Simulation summary

Au7Cu2 (P-31m) | DFT (LDA) | DOS within ~0.2 eV of E_F: 0.277 states/eV per atom
hexagonal zinc silicon nitride (ZnSiN2) (P-6m2, hexagonal) | PBEsol+D3(BJ)+SOC | DOS within ~0.2 eV of E_F: 0.272 states/eV per atom | average electron speed at the Fermi level: 5.259 10⁵ m/s
trigonal ScInPo2 (P-3m1, trigonal) | SG4 | DOS within ~0.2 eV of E_F: 0.214 states/eV per atom | average electron speed at the Fermi level: 5.212 10⁵ m/s | shear modulus (VRH average): 16.85 GPa | Hill Young's modulus E_H: 43.72 GPa | c11: 49.47 GPa | c12: 22.95 GPa
CaPd3Ge (Imma) | DFT (r2SCAN) | DOS within ~0.2 eV of E_F: 0.404 states/eV per atom | shear modulus (VRH average): 24.76 GPa | Hill Young's modulus E_H: 65.73 GPa | ν_H: 0.327 | longitudinal sound speed in the polycrystalline material: 3.526 km s⁻¹ | transverse elastic wave velocity in the polycrystal: 1.787 km s⁻¹
tetragonal La2Zn5In3 (P-4m2, tetragonal) | r²SCAN+SOC (remark: doubtful) | DOS within ~0.2 eV of E_F: 0.317 states/eV per atom
tetragonal V2Ru (I4/mmm, tetragonal) | hybrid DFT (HSE06) | DOS within ~0.2 eV of E_F: 0.549 states/eV per atom | average electron speed at the Fermi level: 5.066 10⁵ m/s
tetragonal iron digermanide (FeGe2) (I4/mcm, tetragonal) | DFT (LDA) | DOS within ~0.2 eV of E_F: 0.604 states/eV per atom | spin polarization near the Fermi level: -35.02 % | largest atomic spin magnetic moment: 1.033 Bohr magnetons [observed: ordered moment 1 μB (for Fe, 4.2 K, approximate)]
hexagonal Y3FeIn5 (P-62m, hexagonal) | DFT-PBEsol (remark: not the ground state) | DOS within ~0.2 eV of E_F: 0.825 states/eV per atom | spin polarization near the Fermi level: -59.30 % | shear modulus (VRH average): 41.86 GPa | Hill Young's modulus E_H: 105.8 GPa | c11: 123.3 GPa | c12: 43.12 GPa
NbCoCu4 (F-43m), -3% biaxial strain in the (001) plane | hybrid DFT (HSE06) (remark: doubtful: the average over energy may be far from the value at the Fermi level itself, and can even change the other way) | DOS within ~0.2 eV of E_F: 0.173 states/eV per atom
RuCo4Cu3 (Pmmm) | DFT (r2SCAN) | DOS within ~0.2 eV of E_F: 0.558 states/eV per atom | spin polarization near the Fermi level: -44.55 % | largest atomic spin magnetic moment: 1.991 Bohr magnetons
tetragonal PdNi2Zn (P4/mmm, tetragonal) | v2-sregTM | DOS within ~0.2 eV of E_F: 0.724 states/eV per atom | average electron speed at the Fermi level: 3.642 10⁵ m/s | spin polarization near the Fermi level: -55.65 % | largest atomic spin magnetic moment: 0.573 Bohr magnetons
hexagonal Zr3Ir2RhIn3 (P-62m, hexagonal) | WC | DOS within ~0.2 eV of E_F: 0.568 states/eV per atom
Co (Fm-3m) | DFT (r2SCAN) | DOS within ~0.2 eV of E_F: 0.683 states/eV per atom | average electron speed at the Fermi level: 5.390 10⁵ m/s | spin polarization near the Fermi level: -65.35 % | largest atomic spin magnetic moment: 1.988 Bohr magnetons [observed: Co (cubic close-packed (fcc), nanocrystalline, Fm-3m): ordered moment 1.8 μB (film, 21.6 nm, for Co, 300 K, SQUID magnetometry)]
rhombohedral Cu2RhF6 (R-3, rhombohedral) | rVV10 | DOS within ~0.2 eV of E_F: 0.850 states/eV per atom | spin polarization near the Fermi level: -96.86 % | largest atomic spin magnetic moment: 0.367 Bohr magnetons
tetragonal Sc2ZnSb4 (P-4m2, tetragonal), +1.6% biaxial strain in the (001) plane | DFT (r2SCAN) (remark: doubtful: the k-mesh, or the interpolation on it, may be too coarse) | DOS within ~0.2 eV of E_F: 0.322 states/eV per atom
tetragonal Cd2InVAs4 (I-4, tetragonal), +1.5% biaxial strain in the (001) plane | DFT-PBEsol | DOS within ~0.2 eV of E_F: 0.189 states/eV per atom | E_strain: 1.887 meV atom⁻¹ | average of the two in-plane principal stresses (tension taken as positive): 0.794 GPa
LiPt3 (Pm-3m) | DFT-PBEsol | DOS within ~0.2 eV of E_F: 0.566 states/eV per atom | shear modulus (VRH average): 98.15 GPa | Hill Young's modulus E_H: 255.2 GPa | c11: 303.1 GPa | c12: 167.6 GPa | c44: 125.8 GPa
Ir3Si (I4/mcm), +1.5% biaxial strain in the (001) plane | r²SCAN+rVV10 | DOS within ~0.2 eV of E_F: 0.594 states/eV per atom
monoclinic Sn2Hg3Se2Te3 (C2/m, monoclinic) | DFT-PBEsol | DOS within ~0.2 eV of E_F: 0.298 states/eV per atom
EuSe2 (I4/mmm) | OFR2 (remark: doubtful) | DOS within ~0.2 eV of E_F: 1.611 states/eV per atom
rhombohedral BaNbP2 (R-3m, rhombohedral) | DFT (r2SCAN) | DOS within ~0.2 eV of E_F: 0.610 states/eV per atom | average electron speed at the Fermi level: 3.758 10⁵ m/s
trigonal Co3Fe2Pt (P3m1, trigonal) | HISS | DOS within ~0.2 eV of E_F: 0.339 states/eV per atom | spin polarization near the Fermi level: -35.39 % | largest atomic spin magnetic moment: 3.422 Bohr magnetons
rhombohedral AlRhH6 (R-3m, rhombohedral) | MS0 | DOS within ~0.2 eV of E_F: 0.112 states/eV per atom
tetragonal TaPd6Al (P4/mmm, tetragonal), +1% uniaxial strain along [001] | SG4 | DOS within ~0.2 eV of E_F: 0.116 states/eV per atom | E_strain: 0.904 meV atom⁻¹ | stress along the uniaxial loading direction (positive for tension): 2.035 GPa
tetragonal LaCoGe3 (I4mm, tetragonal) | HISS | DOS within ~0.2 eV of E_F: 0.243 states/eV per atom
Al4Co5 (I4/mmm), on the lattice of Fe4Co5 | DFT-PBEsol | DOS within ~0.2 eV of E_F: 1.022 states/eV per atom | c11: 5.31 GPa | c12: 405.2 GPa | c13: 178.7 GPa | c33: 275.1 GPa | c44: 174.2 GPa
tetragonal GdPd2Si2 (I4/mmm, tetragonal), -1.5% uniaxial strain along [001] | PBEsol+SOC | DOS within ~0.2 eV of E_F: 0.524 states/eV per atom | largest atomic spin magnetic moment: 6.759 Bohr magnetons | highest atom-resolved orbital moment m_L in absolute value: 0.045 Bohr magnetons
tetragonal Sr2CuO2ClBr (I4mm, tetragonal) | rSCAN | DOS within ~0.2 eV of E_F: 0.122 states/eV per atom
tetragonal Nb7Si (I4/mmm, tetragonal) | SOGGA11 | DOS within ~0.2 eV of E_F: 1.088 states/eV per atom
Ni3Sn4 (C2/m), -3.6% uniaxial strain along [100] | r²SCAN+rVV10 (remark: doubtful: the average over energy may be far from the value at the Fermi level itself, and can even change the other way) | DOS within ~0.2 eV of E_F: 0.388 states/eV per atom
rhombohedral CuMoF6 (R-3, rhombohedral) | DFT-PBEsol | DOS within ~0.2 eV of E_F: 0.758 states/eV per atom | spin polarization near the Fermi level: 100 % | largest atomic spin magnetic moment: 0.808 Bohr magnetons
rhombohedral Li3In2 (R-3m, rhombohedral), -1% biaxial strain in the (0001) plane | LAK | DOS within ~0.2 eV of E_F: 0.187 states/eV per atom